Simulation summary

formula  space group  case  observed  method  remark  result
InGaSe$_{2}$  -  freestanding sheet  -  MACE-MPA-0 (machine-learned potential)  -  lowest optical phonon at the zone centre (negative if imaginary) 48.93 cm⁻¹
B20 FeSi  -  biaxially strained by +0.8% in the (001) plane  unstrained FeSi (ε, B20, P213): band gap = 0.06 eV  HSEsol  doubtful: the k-points may have missed a band edge, or a crossing of bands  calculated band gap 1.44 eV
La3TiAl2O9  P4/mmm  -2% uniaxial strain along [110]  -  PET-OMat-S (machine-learned potential)  -  volume 11.4 Å³/atom
Cd2SnMgO4  Pmm2  -0.8% biaxial strain in the (001) plane  -  PET-MAD-S 1.6 (machine-learned potential)  -  volume 15.5 Å³/atom
TaMo$_{3}$S$_{8}$  P$\bar{6}$m2  biaxially strained by +4.5% in the (0001) plane  -  r²SCAN  -  density of states within about 0.4 eV of the Fermi level 0.193 states/eV per atom
YGaAl$_{2}$N$_{4}$  C2/m  under uniaxial strain of +1% in the [100] direction, other dimensions fixed  -  HSE06@PBE  -  calculated smallest direct gap 3.094 eV
ZrNi4As2  P42/mnm  +1% biaxial strain in the (001) plane  -  LDA  -  density of states within about 0.4 eV of the Fermi level 0.746 states/eV per atom
WMoS$_{4}$  -  freestanding sheet, under an in-plane biaxial strain of +1.5%  -  HSE06@PBE  -  calculated band gap 1.96 eV
ZnTeO$_{4}$  P2/c  -  -  CHGNet 0.3.0 (machine-learned potential)  without LO-TO splitting  highest zone-center phonon 660 cm-1
Ni$_{3}$Ag$_{3}$Sn$_{2}$  Pm  under biaxial strain of +3.6% in the (001) plane, other dimensions fixed  -  WC  -  density of states within about 0.2 eV of the Fermi level 0.512 states/eV per atom; energy relative to the unstrained cell 31.07 meV/atom; mean in-plane stress, positive in tension 7.870 GPa
Sr2Ag5Zn5  P6mm  -  -  PBE  -  formation energy -0.21 eV/atom
InGaTeSe  Ima2  ε_[100] = -1%, uniaxial  -  MACE-MPA-0 (machine-learned potential)  -  energy relative to the unstrained cell 0.491 meV/atom; uniaxial stress, positive in tension -0.534 GPa
ThTe$_{2}$I$_{2}$  -  freestanding sheet  -  HSE06  -  ionization potential 5.99 eV
Mn2AlSb  P21  -  -  PET-OMat-S (machine-learned potential)  -  lowest optical phonon at the zone centre (negative if imaginary) 92.79 cm⁻¹
LaTaO$_{4}$  P$\bar{4}$m2  -  -  AM05  -  electron effective mass 0.82 m_e
rutile-type MgF$_{2}$  -  under uniaxial strain of +1.6% in the [110] direction, other dimensions fixed  -  PBEsol+D3  -  hole mass (harmonic mean over directions) 2.953 m_e; energy relative to the unstrained cell 1.364 meV/atom; uniaxial stress, positive in tension 3.226 GPa
Hf$_{2}$TiNb$_{3}$N$_{6}$  P3m1  ε_[11$\bar{2}$0] = +1.5%, uniaxial  -  PET-OMAD-S (machine-learned potential)  -  energy relative to the unstrained cell 2.337 meV/atom; uniaxial stress, positive in tension 4.595 GPa
SnBi$_{2}$Te$_{4}$  I$\bar{4}$m2  -  SnBi2Te4 (R-3m): formation enthalpy = -170.5 kJ/mol (298 K, EMF)  PET-OMAD-S (machine-learned potential)  -  formation energy -0.13 eV/atom
buetschliite (K$_{2}$CaC$_{2}$O$_{6}$)  -  -  volume = 13.80 Å³/atom (diffraction)  LDA  -  volume 12.9 Å³/atom
PtAg  R$\bar{3}$m  with the lattice vectors of NiAg  -  PBE  -  mean distance to the nearest neighbour 2.713 Å; mean distance from the Pt site to its 12 nearest neighbours 2.727 Å
ScKH2F2  R3m  -  -  revTPSS  doubtful: it includes the strain energy of another functional's geometry  formation energy -1.92 eV/atom
CePbAl2O6  R32  -3.6% biaxial strain in the (0001) plane, other dimensions held  -  SevenNet-l3i5 (machine-learned potential)  -  energy relative to the unstrained cell 42.34 meV/atom; mean in-plane stress, positive in tension -18.16 GPa
SnSi$_{3}$C$_{4}$  Amm2  ε_[001] = +1.5%, uniaxial  -  revPBE  -  volume 12.1 Å³/atom
MgCdF$_{4}$  Cmmm  biaxially strained by +3% in the (010) plane  -  PBE  -  calculated band gap 3.86 eV
W$_{2}$Re$_{2}$SSe$_{7}$  Pm  ε_[100] = +3.6%, uniaxial  -  rVV10  -  volume 21.3 Å³/atom
HfSnS$_{4}$  P$\bar{3}$m1  ε_[11$\bar{2}$0] = -0.8%, uniaxial  -  r²SCAN  -  hole mass (harmonic mean over directions) 0.930 m_e
rock-salt ZnO  Fm$\bar{3}$m  biaxially strained by -1.6% in the (001) plane  unstrained ZnO (phase not stated): band gap = 3.2 eV (near room temperature)  GW (G0W0@LDA)  -  calculated band gap 2.64 eV
HfWO$_{5}$  Pmc2$_{1}$  -  -  PBEsol  doubtful  hole mass (harmonic mean over directions) 5.385 m_e
MoMnB8  P2/m, monoclinic  -  -  PBEsol  -  density of states within about 0.2 eV of the Fermi level 0.159 states/eV per atom; spin polarisation near the Fermi level 20.95 %; largest spin moment on one atom 0.621 μB
SnSi$_{5}$  Imm2  -  -  revTPSS  doubtful: the gap is so narrow that the bands may be inverted  electron effective mass 0.26 m_e
rock-salt NbC  -  -  shear modulus = 167 GPa (average shear modulus), Young's modulus = 580 GPa, C11 = 620 GPa (rock salt, single crystal), C12 = 200 GPa (rock salt, single crystal)  LDA  -  density of states within about 0.2 eV of the Fermi level 0.353 states/eV per atom; mean Fermi velocity 8.300 10⁵ m/s; shear modulus (Hill average) 232.7 GPa; Young's modulus (Hill average) 567.1 GPa; elastic constant C11 757.4 GPa; elastic constant C12 124.9 GPa
γ-Ca$_{2}$SiO$_{4}$  Pnma  biaxially strained by -3% in the (001) plane  -  r²SCAN  -  electron effective mass 0.59 m_e